Simulation summary

Within vdW-DF-cx, Mo2PtAg intermetallic (Pmm2) is found to have a calculated electronic band gap of 0.00 eV. TaNbO5 (tantalum niobium oxide) (Pmc21) was studied in HSE06@PBE, where its calculated electronic band gap equals 4.55 eV. KScHf2O6 (potassium scandium hafnium oxide) (P4/mmm) was studied in PBE+rVV10L, where its calculated electronic band gap equals 1.77 eV. Ag5NI2 (R-3m) was studied in r2SCAN, where its calculated electronic band gap equals 0.00 eV. Sc5Al2N7 (scandium aluminum nitride) (R-3m) was studied in WC, where its calculated electronic band gap equals 0.21 eV. Within PBEsol, InGaN2 (indium gallium nitride) (R3m) (uniaxially strained by -0.5% along [0001]) is found to have a calculated electronic band gap of 0.21 eV. Experimentally, In0.5Ga0.5N (alloy, wurtzite, P63mc) has a band gap of 1.75 eV (film, 295 K, optical absorption). Within RPBE, Ga2AlN3 (gallium aluminum nitride) (P3m1) ((0001) biaxial strain, ε∥ = -1.5%, ε⊥ = 0) is found to have a calculated electronic band gap of 2.73 eV. As measured, Ga2AlN3 (alloy, P63mc) has a band gap of 4.09 eV (film, photoluminescence peak). Rb2SnBr3I3 (Fmm2) was studied in HSEsol, where its calculated electronic band gap equals 1.24 eV. Within LDA, BiNbTe4 (bismuth niobium telluride) (Imma) (+1% biaxial strain parallel to (010)) is found to have a calculated electronic band gap of 0.00 eV. Within HSE06@PBE, RbKCd2F6 (rubidium potassium cadmium fluoride) (Fm-3m) is found to have a calculated electronic band gap of 5.03 eV. Within HSE06@PBE, hexagonal diamond (C) (+1% biaxial strain parallel to (0001)) is found to have a calculated electronic band gap of 4.42 eV. Experimentally, unstrained C (diamond, Fd-3m) has a band gap of 5.5 eV (300 K). Cd4CCl4 (I4/mmm) was studied in PBEsol, where its calculated electronic band gap equals 0.56 eV. Na2Sr2CS (P-6) (uniaxially strained by +1.5% along [0001]) was studied in PBEsol (remark: doubtful: the gap is so narrow that the bands may be crossed or inverted), where its calculated electronic band gap equals 0.02 eV. Within LDA, Ga4AlP2As3 (R3m) (+0.5% biaxial strain parallel to (0001)) is found to have a calculated electronic band gap of 0.85 eV. Within HSE06@PBE, CdHgPBr (Pmm2) is found to have a calculated electronic band gap of 1.68 eV. Cd2SeS (P63mc) was studied in HSE06@PBE, where its calculated electronic band gap equals 1.58 eV.